First-principles data

We ran HSEsol on the (010) surface of Ta11Nb in Cmmm (20.9 Å film) and found that its theoretical E_g is 0.00 eV. When a sheet of Nb2MnS6 in C2/m, No. 12 (1 layer) is calculated with PBEsol+DMFT (remark: not the ground state), the max. long-lived d moment (PM state) is 3.202 μB and the largest instantaneous d-shell moment m_inst is 3.414 μB. We ran DFT (PBEsol) on Ag3BrI2 in Imm2 and found that its polycrystalline transverse sound velocity is 0.995 km s⁻¹ and its Debye temperature Θ_D from the average sound velocity is 106.0 K. We ran SevenNet-0 (machine-learned potential) on Sn2NbBa3O9 in P-3m1, No. 164 and found that its bulk elastic modulus is 105 GPa. When Cs2GeCl5Br in I4mm, No. 107 is calculated with MACE-MPA-0 (machine-learned potential), the mean atomic volume is 34.6 Å3/atom. When V2Ni2O7 in C2/m, No. 12 is calculated with r2SCAN+rVV10, the max. atomic spin moment m_s is 1.661 μB. When NiRh8 (001) in I4/mmm, No. 139 (3.8 Å film) is calculated with r2SCAN meta-GGA, the vacuum work function is 5.21 eV. We ran BLYP on a Lu_Sn center in SnIr in P-3m1, No. 164 (1 in 18) (remark: doubtful: it includes the strain energy of another functional's geometry) and found that its substitution energy E_sub is -1.42 eV. When Zn5Au6Mg (001) in Immm, No. 71 (19.7 Å film) is calculated with r2SCAN meta-GGA, the DOS within ~0.2 eV of E_F is 0.260 states/eV per atom. When the (10-10) surface of NbCo2 in P63/mmc (8.2 Å film) is calculated with PET-OMat-S (machine-learned potential), the surface energy is 2.48 J m-2. We ran rigid-ion Morse (force field) on ZrCaO3 (010) in Cmcm, No. 63 (10.3 Å film) and found that its surface energy is 1.89 J m-2. When a neutral Va_Te center (site 6 of 6) in Zn3CdMg2Te6 in P1, No. 1 (24-atom cell) is calculated with rMS-RPBEl, the theoretical widest band gap in the vicinity of the Fermi level is 1.663 eV and the theoretical energy gap between occupied and unoccupied states is 1.663 eV. We ran HSE06 hybrid DFT on fluorite UO2 and found that its max. atomic spin moment m_s is 1.698 μB. Experimentally, UO2 (Fm-3m) has an ordered moment of 1.8 μB (for U, neutron diffraction). We ran MACE-MPA-0 (machine-learned potential) on Li4Cd2Si2SeS5Te2 in P1 and found that its bulk elastic modulus is 33 GPa. When AgRuScY (110) in P4mm, No. 99 (7.0 Å film) is calculated with HSE12s+SOC, the vacuum work function is 3.59 eV. We ran HSE06 hybrid DFT on a N_O center (3-fold site) in TiIn2ZnO6 in R3, No. 146 (1 in 24) (remark: doubtful) and found that its theoretical widest band gap in the vicinity of the Fermi level is 2.346 eV. We ran optPBE-vdW on NbZr5C6 (010) in C2/m, No. 12 (14.7 Å film) and found that its DOS within ~0.2 eV of E_F is 0.298 states/eV per atom. When a neutral Sb vacancy (5-fold site) in Ba2Pd4SnSb3 in P-4m2 (30-atom cell, from the pure elements) is calculated with r2SCAN+SOC (remark: doubtful: it includes the strain energy of another functional's geometry), the E_form is 2.18 eV. We ran r2SCAN meta-GGA on Cs2NiP2S6 in P21/c and found that its cell length a is 5.956 Å, its lattice parameter b is 12.87 Å and its c is 9.473 Å. Experimentally, it has a = 5.957 Å (single crystal, single-crystal X-ray diffraction, on the paper's own axes). We ran AK13 on a H_O center (3-fold site) in fergusonite TaLuO4 in C2/c, No. 15 (12.5% H) and found that its total spin magnetic moment of the cell is 1 μB and its max. atomic spin moment m_s is 0.743 μB. We ran DFT (PBEsol) on a neutral Ba_i center in Ga4Pd3Ba in P4/mmm, No. 123 (32-atom cell, from the pure elements) and found that its E_form is 2.90 eV. We ran HSE06 hybrid DFT on FeRbCs2F6 (110) in Fm-3m, No. 225 (9.7 Å film) and found that its ionization potential is 7.33 eV. When Cu2Ti (10-10) in P6_3/mmc, No. 194 (12.5 Å film) is calculated with HSE12, the DOS within ~0.2 eV of E_F is 0.334 states/eV per atom, the spin polarization P close to the Fermi level is -8.87 % and the max. atomic spin moment m_s is 1.591 μB. We ran r2SCAN+rVV10 on a Cl_F center in a sheet of AcFBrI (1 in 9) and found that its CBM depth below vacuum is 2.90 eV.